Calculated properties

crystal, symmetry, case, functional, remark, result, experiment
C6H11NSe5, P1, at 6 GPa, HSE06+D3, -, theoretical band gap 1.90 eV, -
MgCd3TeSe3, R3m, -, DFT-HSE06, -, energy of formation -0.85 eV/atom, -
Y4SiO8, C2/m, at p = 6 GPa, DFT-r2SCAN, doubtful, hole mass (harmonic mean over directions) 3.709 m_e, -
MoReIrGe, F-43m, -, DFT-r2SCAN, -, bulk modulus 274 GPa, -
ilmenite zinc tin trioxide, -, -1% [0001] uniaxial strain, r2SCAN0, -, theoretical smallest direct gap 4.629 eV, "unstrained ZnSnO3 (R-3): optical gap 3.7 eV (at an unstated temperature, by optical absorption)"
C4H10N4O2, P-1, at p = 2 GPa, r2SCAN+D3(BJ), doubtful: the cell may not be fully relaxed, mean electron mass 1.64 m_e, -
Zr2PtNiSi4, Cmc21, +0.75% isotropic strain within the (001) plane, DFT-r2SCAN, -, lattice constant a 6.096 Å; lattice constant b 13.88 Å; lattice constant c 6.016 Å; density 7.158 g/cm³; mean distance to the nearest neighbour 2.486 Å; shortest distance from Si to its first shell of neighbours 2.378 Å, -
NaHf2Cl6, P-31m, -, DFT-PBEsol, -, lowest optical phonon at the zone centre (negative if imaginary) -113.0 cm⁻¹, -
D024 TiPt3, P63/mmc, +3.38% shear strain between [0001] and [11-20], DFT-PBEsol, -, theoretical band gap 0.00 eV, -
V2GaS4, Fd-3m, -, DFT-r2SCAN, not the ground state, density 3.861 g/cm³; mean distance to the nearest neighbour 2.349 Å; lattice constant a 10.10 Å; mean distance from the V site to its 6 nearest neighbours 2.460 Å, -
Cu2CoAl4, P4/mmm, -, MACE-MPA-0 (machine-learned potential), -, shear modulus (Hill average) 55.62 GPa; Young's modulus (Hill average) 146.2 GPa; elastic constant C11 229.8 GPa; elastic constant C12 55.30 GPa; elastic constant C13 98.99 GPa; elastic constant C33 214.1 GPa, -
WFeRu6, P4/mmm, +3.38% shear strain between [001] and [110], DFT-r2SCAN, not the ground state, density of states within about 0.4 eV of the Fermi level 1.101 states/eV per atom; largest spin moment on one atom 2.945 μB; energy relative to the unstrained cell 9.308 meV/atom; shear stress 6.460 GPa, -